Simulation summary

## GeSiN2O in Cm, neutral silicon vacancy, 30-atom cell, μi = μi(pure element)
DFT (PBE) results
formation energy: 12.22 eV

## TiVC2 in P4/mmm
DFT (PBEsol) results
bulk modulus B: 296 GPa

## (11-20)-oriented hexagonal cadmium selenide surface, 8.6-Å-thick slab
HSE06@PBE results
computed bandgap: 2.37 eV
measured: bulk CdSe (hexagonal, P63mc): band gap = 1.75 eV

## (110)-oriented B2 cobalt aluminide surface in Pm-3m, 4.0-Å-thick slab
DFT (PBEsol) results
work function: 4.79 eV

## CaSeO4 in I41/a, (001) surface, 8.7 Å film
DFT (PBEsol) results
electron affinity (EA): 4.05 eV

## rock-salt MgSe in Fm-3m, (001) surface, 8.2 Å film
HSE06@PBE results
electron affinity (EA): 3.17 eV

## (11-20)-oriented ZnHgSTe surface in P3m1, 4.3-Å-thick slab
PBE+D3 results
remark: doubtful: it includes the strain energy of another functional's geometry
surface formation energy: 0.36 J/m²

## ordered Ge0.25Si0.75 in P3m1, neutral silicon vacancy (next to 3 Ge and 1 Si), 36-atom simulation cell
r2SCAN meta-GGA results
remark: doubtful
M_tot per cell: 0.500 Bohr magnetons
largest atomic spin magnetic moment: 0.152 Bohr magnetons

## Ag3AsS3 (silver thioarsenite) in R3c, phosphorus-for-arsenic substitution, substituted fraction x = 1/4
HSE06@PBE results
computed largest spacing between adjacent energy levels near the Fermi level: 1.717 eV
computed energy gap between occupied and unoccupied states: 1.717 eV
measured: undoped Ag3AsS3 (R3c): band gap = 2.0 eV (approximate)

## BaS2 (barium disulfide) in C2/c, (010)-oriented surface, 9.6-Å-thick slab
DFT (PBE) results
surface formation energy: 0.54 J/m²

## HfNb3Al2C2 in P3m1, scandium-for-niobium substitution (site 2 of 3), substituted fraction x = 1/12
LAK results
electronic DOS in a window of about ±0.4 eV centered on the Fermi energy: 0.309 states/eV per atom

## PbSiGe2 in R3m
DFT (PBE) results
electronic DOS in a window of about ±0.2 eV centered on the Fermi energy: 0.136 states/eV per atom

## HfTaSi in Fmmm
DFT-LDA results
remark: doubtful: it includes the strain energy of another functional's geometry
formation enthalpy: -0.67 eV/atom

## ordered Ge1.5Si1.5N4 in P-6, neutral interstitial lithium, 28-atom cell, μi = μi(pure element)
SevenNet-l3i5 (machine-learned potential) results
formation energy: -0.57 eV

## (100)-oriented CeRuPO surface in P4/nmm, 7.9-Å-thick slab
DFT (PBEsol) results
remark: doubtful
electronic DOS in a window of about ±0.2 eV centered on the Fermi energy: 1.340 states/eV per atom

## RbCu3S2 in C2/m
DFT (PBEsol) results
density: 5.244 g/cm³
avg. NN distance rNN: 2.424 Å
lattice parameter along the a axis: 14.43 Å
b-axis lattice constant: 3.846 Å
unit cell dimension c: 8.374 Å
conventional unit-cell parameter β: 111.9 deg
measured: a = 14.813, b = 3.941, c = 8.364 Å (single crystal, 294 K, single-crystal diffraction, on the paper's own axes)

## CaCd2C3N6 in C2/m
DFT (PBEsol) results
bulk modulus B: 89 GPa

## CuSnO2 in P4mm, free-standing 2D crystal, 3L
PBE+D3(BJ) results
remark: doubtful
electronic DOS in a window of about ±0.2 eV centered on the Fermi energy: 0.361 states/eV per atom

## (010)-oriented TiVO4 surface in Pmn21, 3.7-Å-thick slab
r2SCAN meta-GGA results
largest atomic spin magnetic moment: 0.688 Bohr magnetons

## ordered Al0.5Ga1.5O3 in Cm
DFT (PBE) results
density: 5.214 g/cm³
avg. NN distance rNN: 1.877 Å
lattice parameter along the a axis: 12.30 Å
b-axis lattice constant: 3.037 Å
unit cell dimension c: 5.835 Å
conventional unit-cell parameter β: 104.0 deg

## SnGeBi4Te8 in C2/m
vdW-DF-C09 results
mh* (harmonic average over directions): 0.099 m₀

## (11-20)-oriented FeCoNi surface in P3m1, 4.9-Å-thick slab
DFT-LDA results
work function: 4.29 eV

## ordered In0.5Al1.5O3 in R3, neutral aluminum-on-indium antisite defect, 40-atom simulation cell
HSE06@PBE results
computed largest spacing between adjacent energy levels near the Fermi level: 5.686 eV
computed energy gap between occupied and unoccupied states: 5.686 eV

## ZrNbBSi in R3m, (11-20) surface, 3.4 Å film
DFT (PBE) results
surface formation energy: 2.08 J/m²

## (110)-oriented MoSi2-type Au2Al surface in I4/mmm, 9.4-Å-thick slab
DFT-LDA results
electronic DOS in a window of about ±0.2 eV centered on the Fermi energy: 0.255 states/eV per atom

## NaLiTaNbO6 in C2
DFT (PBEsol) results
average distance from Li to its 4 nearest neighbors: 2.025 Å
average distance from Na to its 4 nearest neighbors: 2.341 Å

## CrTaO4 (chromium tantalate) in I41md
HSE06 hybrid DFT results
largest atomic spin magnetic moment: 2.463 Bohr magnetons

## Sc2InAl2N5 in Cm
r²SCAN+D3(BJ) results
mh* (harmonic average over directions): 0.597 m₀

## LiZnP (lithium zinc phosphide), (110)-oriented slab, ~8 Å thick, outermost Li replaced by Cu
r2SCAN meta-GGA results
electron affinity (EA): 3.72 eV

## α-cristobalite silica in P41212
BKS (force field) results
atomic volume: 13.2 Å³/atom
measured: volume = 14.11 Å³/atom (10 K, diffraction)

## Mg3ZnO4 in Pm-3m
DFT (PBE) results
bulk modulus B: 156 GPa

## w-BN in P63mc, (11-20) surface, 11.5 Å film
r2SCAN meta-GGA results
remark: doubtful: it includes the strain energy of another functional's geometry
surface formation energy: 2.35 J/m²